Al2SbAs in P-4m2 | rSCAN | calculated electronic band gap: 1.0 eV
TaMoSe2S2 in Cm | PBE+D3(BJ) | mean interlayer spacing ⟨d⟩: 6.022 Å
CuInSe2 in P-4m2, Sn-for-In substitution, 1 of 8 replaced | PBE | ΔE_sub: 0.9 eV
orthorhombic TiNiSi in Pnma | LDA | atomic volume: 12 Å³ per atom [expt.: volume 13.19 Å³/atom (diffraction)]
In2SeS in P6_3mc | LDA (remark: doubtful: it includes the strain energy of another functional's geometry) | formation energy: -0.6 eV per atom
fluorite-type CoSi2 in Fm-3m | SevenNet-0 (machine-learned potential) | formation energy: -0.5 eV per atom [expt.: formation enthalpy -24.6 kcal/mol, or -0.356 eV/atom (298 K)]
LuSc5Ta2O14 in C2 | PBEsol | atomic volume: 12 Å³ per atom
ZrTa2Si9C12 in P31m | SevenNet-l3i5 (machine-learned potential) | isotropic aggregate V_S: 4.194 km/s | Debye temperature Θ_D from the average sound velocity: 616.3 K
AlCu in R-3m, (11-20) face, 5.5 Å thick film | EAM (force field) | specific surface energy: 1.4 J m⁻²
MoReS4, ultrathin sheet | PBE | work function Φ: 4.4 eV
Sn8Se3S5 in Cm | r²SCAN (remark: doubtful: it includes the strain energy of another functional's geometry) | enthalpy of mixing ΔH_mix from the Pnma end members SnS and SnSe: 4.393 meV per atom
InAuCuSb in P3m1 | PET-OMat-S (machine-learned potential) | arithmetic mean of the Voigt and Reuss shear moduli: 22.34 GPa | Hill-averaged Young's modulus: 61.25 GPa | single-crystal elastic constant C11: 100.4 GPa | single-crystal elastic constant C12: 71.74 GPa | single-crystal elastic constant C13: 62.75 GPa | single-crystal elastic constant C33: 117.6 GPa
KInS2 in R-3m, neutral F at an interstitial site, vs. pure elements, 28 atoms/cell | PBE | defect formation energy: -1.1 eV
ε-Ag3Sn | PET-MAD-S 1.6 (machine-learned potential) | atomic volume: 19 Å³ per atom [expt.: volume 18.49 Å³/atom (diffraction)]
Bi2Te3 in R-3m, ultrathin sheet, thickness 1 layer | LDA | VBM depth below vacuum: 5.6 eV [expt.: Bi2Te3 (R-3m): ionisation energy 5.3 eV (photoemission threshold)]
Hf2ZrS2Se4 in Cm, sheet, 2 layers | optB88-vdW (remark: doubtful) | VBM depth below vacuum: 6.1 eV
InAlO3 in Cm | PBEsol | atomic volume: 11 Å³ per atom
M'-YTaO4, (010) face, 10.8 Å thick film | HSE06@PBE | EA: 2.8 eV
TiTaCN in R3m | PBE | cell length a: 3.094 Å | unit-cell parameter c: 15.22 Å
MoReS2Se2 in Cm, ultrathin sheet, 2 ML | PBEsol (remark: doubtful) | work function Φ: 4.2 eV
fcc Ni | EAM (force field) | atomic volume: 11 Å³ per atom [expt.: volume 10.94 Å³/atom (diffraction)]
Sr2NiMoO6 in I4/m, Cu-for-Ni substitution, 1 of 4 replaced | PBEsol | ΔE_sub: 0.7 eV
Sn4GeSeTe4 in R3m | PBE | cell length a: 4.406 Å | unit-cell parameter c: 55.50 Å | density ρ: 6.068 g/cm3 | average nearest-neighbor distance ⟨d_NN⟩: 3.002 Å | minimum interatomic distance: 2.912 Å
half-Heusler NiMnSb in F-43m | r²SCAN (remark: doubtful: the average over energy may be far from the value at the Fermi level itself, and can even change the other way) | degree of spin polarisation around E_F: 64.10 %